First-principles data

HSE06 hybrid DFT gives orthorhombic Ca2Pd2Cd (Immm, No. 71) a mean atomic volume of 23 Å³ per atom.
DFT (PBEsol) predicts that triclinic CdZrPbO5 (P-1, No. 2) has a mean atomic volume of 14 Å³ per atom.
DFT (PBEsol) gives tetragonal LaCuOS (lanthanum copper oxysulfide) (P4/nmm, No. 129) a mean atomic volume of 16 Å³ per atom. Measurements on it find a volume of 17.00 Å³/atom (diffraction).
r2SCAN meta-GGA predicts that antifluorite dilithium telluride (-1.5% biaxial strain in the (001) plane) has a mean atomic volume of 23 Å³ per atom. In the lab, unstrained Li2Te (Fm-3m) shows a volume of 22.93 Å³/atom (diffraction).
revTPSS gives monoclinic ordered CdS0.25Se0.75 (Pm, No. 6) (+1.6% biaxial strain in the (001) plane) a mean atomic volume of 29 Å³ per atom.
AM05 predicts that orthorhombic ScTaN2O (Pmc21, No. 26) has a mean atomic volume of 12 Å³ per atom.
r2SCAN meta-GGA gives ZnHg4SSe4 (Imm2) a mean atomic volume of 27 Å³ per atom.
HISS predicts that trigonal CoAuCu (P3m1, No. 156) has a mean atomic volume of 15 Å³ per atom.